Simulation summary

Compound, Symmetry, System, Functional, Remark, Computed smallest direct gap [eV], observed
lanthanum vanadate, #88, P = 1.5 GPa, PBEsol, -, 3.198, -
β-NaFeO2-type magnesium silicon nitride, -, (100) plane strained biaxially by +0.75%, HISS, -, 6.836, "MgSiN2 (Pna21): smallest direct gap = 6.35 eV (film, optical transmittance)"
As1 Au1 Sr1, #194, -, r2SCANh, -, 0.213, -
Be2Zn3CdSe2Te4, C2, -, LDA, -, 1.113, -
Ag2 Ge1 Se2 Te1, #36, -, v2-sregTM, -, 0.345, -
Cs1 In1 O2, #166, -, mTASK, -, 3.689, -
Al2 In1 N3, #119, +3% uniaxial deformation along [110], r2SCAN+D4, -, 2.166, -
ilmenite CdSnO3, R-3, -0.75% uniaxial strain along [11-20], GW (G₀W₀@PBE), -, 2.417, "unstrained CdSnO3 (ilmenite, R-3): band gap = 3.07 eV"
GeSi2, I41/amd, +1% uniaxial strain along [100], GFN1-xTB (tight binding), doubtful: the gap is so narrow that the bands may be crossed or inverted, 0.118, -
Al1 B1 In1 Sb3, #31, -, r2SCAN, -, 0.317, -
pirquitasite (silver zinc tin sulfide), #82, -, HSE06, -, 1.689, -
Br6 Mg1 Rb1 Sc1, #149, -, LAK, -, 3.956, -